DFT results

Formula, Symmetry, System, Method, Mean atomic volume [Å³/atom], experiment
zinc silicon nitride (ZnSiN2), "R3m, #160", -, PBE, 10.8, -
Mn3Fe3GaBi, "P-6m2, #187", -1% [0001] uniaxial strain, PBE, 13.5, -
RuFe3Pb4, "R3, #146", -, LDA, 17.7, -
PdCo2, "I4/mcm, #140", -, MACE-MPA-0 (machine-learned potential), 13.7, -
Zn6SSe5, "R3, #146", -, optB88-vdW, 23.4, -
tungsten phosphide (WP), "P63/mmc, #194", relaxed at 2.5 GPa from wurtzite, PBEsol, 17.3, WP (Pnma) at ambient pressure: volume 14.39 Å³/atom (diffraction)
Pd8Pb3Si, "P-6m2, #187", -, r2SCAN, 17.3, -
Mg2SSe, "P-4m2, #115", -, PET-OMAD-S+D3(BJ) (machine-learned potential), 23.5, -
zinc sulphide (ZnS), "R3m, #160", -, PET-MAD-S 1.6 (machine-learned potential), 19.6, "ZnS (8-layer polytype, P63mc): volume 19.71 Å³/atom (diffraction)"
BAlN2, "C2, #5", -, PBE, 9.1, -
MnFeCo6, P4/mmm, at 3 GPa, PBEsol, 10.1, -
Sr2TiZrO6, "P4/mmm, #123", -, PBE, 13.5, -
tantalum phosphide (TaP), "I41md, #109", -, MACE-MPA-0 (machine-learned potential), 15.5, -
Sr2TiRuO6, "I4/m, #87", under biaxial strain of -1.6% in the (001) plane, MACE-MPA-0 (machine-learned potential), 12.3, -
Ir2PdNiSi4, "Pm, #6", -, CHGNet 0.3.0 (machine-learned potential), 14.1, -
L12 PdCu3, -, -, EAM (force field), 12.7, volume 12.56 Å³/atom (diffraction)